DFT results

[PBEsol] fluorite PrO2 (Fm-3m), at a pressure of 12 GPa: lattice constant a = 5.256 Å, density = 7.910 g/cm³, mean distance to the nearest neighbour = 2.276 Å, shortest distance from Pr to its first shell of neighbours = 2.276 Å, longest distance from Pr to its first shell of neighbours = 2.276 Å, change in volume = -5.532 %; vs measured: PrO2 (fluorite, Fm-3m) at ambient pressure: a = 5.393 Å (powder, diffraction)
[PBE] GaInPAs (Cm), -1.5% biaxial strain parallel to (001): lattice constant a = 13.52 Å, lattice constant b = 4.065 Å, lattice constant c = 7.237 Å, density = 4.913 g/cm³, mean distance to the nearest neighbour = 2.454 Å, shortest distance from In to its first shell of neighbours = 2.553 Å
[PBE] Mn3CrO8 (C2/m): lattice constant a = 8.872 Å, lattice constant b = 5.768 Å, lattice constant c = 4.432 Å, density = 5.049 g/cm³, mean distance to the nearest neighbour = 1.892 Å, β of the conventional cell = 90.02 °
[PBE] GeSiO4 (C2), +1.5% biaxial strain parallel to (001): lattice constant a = 5.120 Å, lattice constant b = 9.130 Å, lattice constant c = 8.511 Å, density = 2.751 g/cm³, mean distance to the nearest neighbour = 1.658 Å, shortest distance from O to its first shell of neighbours = 1.618 Å
[rev-vdW-DF2] Si7C6Ge (R3m), at a pressure of 8 GPa (remark: doubtful: the cell's symmetry or starting geometry may have kept it from a lower structure): lattice constant a = 3.059 Å, lattice constant c = 57.22 Å, density = 3.667 g/cm³, mean distance to the nearest neighbour = 1.908 Å, shortest distance from Ge to its first shell of neighbours = 2.398 Å, longest distance from Ge to its first shell of neighbours = 2.398 Å
[PBEsol] BiRuZr (P-62m), at a pressure of 8 GPa: lattice constant a = 6.811 Å, lattice constant c = 4.211 Å, density = 11.82 g/cm³, mean distance to the nearest neighbour = 2.740 Å, shortest distance from Ru to its first shell of neighbours = 2.648 Å, longest distance from Ru to its first shell of neighbours = 3.302 Å
[PBEsol] ZrCe3O8 (C2/m), at a pressure of 10 GPa: lattice constant a = 12.24 Å, lattice constant b = 3.716 Å, lattice constant c = 6.417 Å, density = 7.386 g/cm³, mean distance to the nearest neighbour = 2.224 Å, shortest distance from Zr to its first shell of neighbours = 2.177 Å
[PBE] 8H-SiC (P63mc), +1.5% uniaxial strain along [11-20]: lattice constant a = 3.100 Å, lattice constant c = 20.22 Å, density = 3.138 g/cm³, mean distance to the nearest neighbour = 1.896 Å, shortest distance from Si to its first shell of neighbours = 1.896 Å, longest distance from Si to its first shell of neighbours = 1.909 Å; vs measured: unstrained SiC (8H, P63mc): a = 3.079, c = 20.147 Å; unstrained SiC (hexagonal, P63mc): density = 3.17 g/cm³ (single crystal, specific gravity)